DFT-PBEsol predicts that CdCoO3 [P4/mmm] (under 6 GPa) has a V/N of 10 Å^3/atom.

DFT-PBE predicts that B2 CoAl [Pm-3m] ((001) biaxial strain, ε = +2%) has a ρ of 6.005 g/cc, an average nearest-neighbor distance ⟨dNN⟩ of 2.490 Å, a d_min(Co–first shell) of 2.490 Å, a longest Co–neighbour distance in the first coordination sphere of 2.490 Å and an out-of-plane strain normal to (001) of -1.450 %. Experiment gives unstrained CoAl (Pm-3m) a density of 6.1 g/cm³.

LAK gives orthorhombic Ti3Sn ([010] axis strained by +2%, remaining dimensions unchanged) a D(E) averaged from about 0.2 eV below to about 0.2 eV above EF of 0.821 states/eV per atom.

DFT-PBEsol predicts that Mg2Cd2SeTe3 [Fmm2] has a cell parameter a of 8.994 Å, a length of lattice vector b of 9.021 Å, a length of lattice vector c of 12.62 Å, a ρ of 4.769 g/cc, an average nearest-neighbor distance ⟨dNN⟩ of 2.679 Å and a d_min(Te–first shell) of 2.777 Å.

DFT-PBEsol predicts that NiMgTi2O6 [R3] (remark: doubtful) has a directionally averaged hole effective mass (harmonic mean) of 2.212 m₀.

vdW-DF-cx gives Mg2Zn5O7 [R3m] an enthalpy of formation of -2.0 eV/atom.

DFT-PBE gives Cu2FeGeS4 [I-42m] (+1.6% uniaxial strain along [001], other dimensions held) (remark: not the ground state) a net spin moment of 0.5 μB/atom.

DFT-PBE gives Y3TiO6 [Cm] a V/N of 14 Å^3/atom.

DFT-r2SCAN gives La2O2Se [P-3m1] ((10-10) biaxial strain, ε = -0.5%) a V/N of 21 Å^3/atom. As measured, unstrained La2O2Se (P-3m1) has a volume of 20.44 Å³/atom (diffraction).

DFT-PBE gives Ca2AlTaO6 [P4/mmm] a directionally averaged hole effective mass (harmonic mean) of 1.202 m₀.

SCAN predicts that Mo2SSe3 [P-6m2] (-1% biaxial strain in the (0001) plane) has a directionally averaged hole effective mass (harmonic mean) of 1.207 m₀.

MACE-MPA-0 (machine-learned potential) gives SrAl2HfO6 [Imm2] ((001) biaxial strain, ε = -1.6%) an E_strain of 5.508 meV/atom and a direction-averaged in-plane stress σip (positive for tension) of -5.364 GPa.